First-principles data

Formula  Symmetry  Case  observed  Theory  Remark  Result
BiSrSe₃  C2/m, monoclinic  -  -  DFT (LDA)  -  electron effective mass 0.22 electron masses
Zn₃Cd₂SSe₄  R3m, rhombohedral  -3% (112̄0) biaxial strain  -  DFT-HSE06  -  lowest optical phonon at the zone centre (negative if imaginary) 27.34 cm⁻¹
NbAlSn₂O₆  Pmm2, orthorhombic  -  -  DFT-r2SCAN  doubtful  electron effective mass 0.99 electron masses
Ca₈BaAs₂P₄  P1, triclinic  -  -  WC  doubtful: it includes the strain energy of another functional's geometry  energy of mixing from BaCa8As6 and BaCa8P6 in the R-3 structure 1.527 meV/atom
Nb₃Li₂NaO₆  Cm, monoclinic  -  -  PET-OMAD-S (machine-learned potential)  -  lowest optical phonon at the zone centre (negative if imaginary) 166.4 cm⁻¹
Al₇Ba₂Si  P4̄m2, tetragonal  -  -  DFT-HSE06  -  density of states within about 0.2 eV of the Fermi level 0.168 states/eV per atom
Ba2SrSiO5  I4/mcm  -  -  DFT-r2SCAN  -  formation energy -3.12 eV per atom
RaAuSeF  P4/nmm  -  -  DFT-HSE06  -  formation energy -1.97 eV per atom
zinc metavanadate  C2, monoclinic  [010]–[001] shear strain: +1.8%  -  DFT-PBEsol  -  mean distance to the nearest neighbour 1.733 Å; shortest distance from Zn to its first shell of neighbours 1.908 Å
Cu₂MgSiSeTe₃  Cm, monoclinic  +1.5% (001) biaxial strain  -  DFT-PBEsol  -  lowest optical phonon at the zone centre (negative if imaginary) 44.89 cm⁻¹
InAuTe₂  P1, triclinic  -0.8% (001) biaxial strain  -  MS0  -  mean in-plane stress, positive in tension -0.246 GPa
BaPbTe2  R-3m  -  -  MS1  -  electron effective mass 0.24 electron masses
InZnNO  Pmc2₁, orthorhombic  -  -  revPBE0  -  computed band gap 2.04 eV
Ga4PAs2Sb  I-42m  -  -  WC  -  electron effective mass 0.03 electron masses
MgAgGaTe3  Cm  -  -  DFT-HSE06  -  computed band gap 1.03 eV
Sc2HfPd  P4/mmm  on the lattice of Sc2HfCu  -  DFT-r2SCAN  -  phonon-limited resistivity at 300 K 46.5 μΩ cm
Zr₂MgGe  P4/mmm, tetragonal  -  -  MS2  -  volume 19.5 Å³ per atom
BaIrSiO6  P312  -  -  DFT (LDA)  doubtful  volume 13.3 Å³ per atom
CaSb2SnO6  R3  -  -  DFT-r2SCAN  doubtful  volume 16.5 Å³ per atom
Ru3Ga  Fm-3m  -  -  RPA@PBEsol  doubtful: it includes the strain energy of another functional's geometry  formation energy 0.07 eV per atom
AlZnAu₂In  P3m1, trigonal  -  -  SevenNet-0 (machine-learned potential)  -  elastic constant C44 7.27 GPa; Poisson's ratio (Hill average) 0.449; longitudinal speed of sound in a polycrystal 3.109 km/s; transverse speed of sound in a polycrystal 0.946 km/s; elastic Debye temperature 118.4 K
YLuZnIn  I4/mmm  -  -  rVV10  doubtful: it includes the strain energy of another functional's geometry  formation energy -0.40 eV per atom
1T-palladium diselenide  -  [0001]–[11̄00] shear strain: +0.75%  unstrained PdSe2 (orthorhombic puckered pentagonal layered, Pbca): highest zone-centre phonon 271.5 cm⁻¹ (300 K, Raman)  DFT-r2SCAN  without LO-TO splitting  highest zone-center phonon 231 cm⁻¹
Ag₂CaBaAs₂  P3̄m1, trigonal  -  -  DFT-PBEsol  without LO-TO splitting  highest zone-center phonon 198 cm⁻¹
Al₂Sr₃As₄  C2/c, monoclinic  -  -  DFT (LDA)  -  computed band gap 1.08 eV
LuAcNa₂Te₄  P2/m, monoclinic  -  -  DFT-PBEsol  -  static dielectric constant 16.6
GaCdCrF₆  P312, trigonal  -  -  LDA+U  doubtful: it relaxed to a cell whose proportions differ from the given one's by over 8%  bulk modulus 42 GPa
Mn₃V₆Ti₂Hf  Immm, orthorhombic  -2.4% (001) biaxial strain  -  HISS  -  computed band gap 0.00 eV
rhombohedral lanthanum aluminate  -  uniaxial strain ε = +0.8% along [0001]  -  DFT-PBEsol  without LO-TO splitting  highest zone-center phonon 748 cm⁻¹
RbSnInBr6  P312  -  -  DFT-PBEsol  -  bulk modulus 11 GPa
Ir₂SrGe₂  Fmmm, orthorhombic  -  -  MS-PBEl  -  volume 19.1 Å³ per atom
TlAgTe  Pnma, orthorhombic  +0.8% (001) biaxial strain  -  PBE0  -  computed band gap 1.69 eV